{"compound": "rock-salt FNa", "space_group": "#225", "method": "r2SCANh", "average volume per atom [Å^3/atom]": 12.0, "experimental value": "volume 12.44 Å³/atom (303 K, diffraction)"}
{"compound": "Tl2S", "space_group": "R3", "method": "rVV10", "lattice parameter along the a axis [Å]": 12.576, "c [Å]": 18.136, "experimental value": "a = 12.12, c = 18.175 Å (X-ray diffraction)"}
{"compound": "α-KHF2", "space_group": "I4/mcm", "method": "revTPSS", "remark": "without LO-TO splitting", "highest Γ-point phonon frequency [cm^-1]": 1325, "experimental value": "highest zone-centre phonon 1450 cm⁻¹ (infrared absorption between 90 and 293 K)"}
{"compound": "fluorite-type CoSi2", "method": "AM05", "average volume per atom [Å^3/atom]": 12.4, "experimental value": "volume 12.87 Å³/atom (diffraction)"}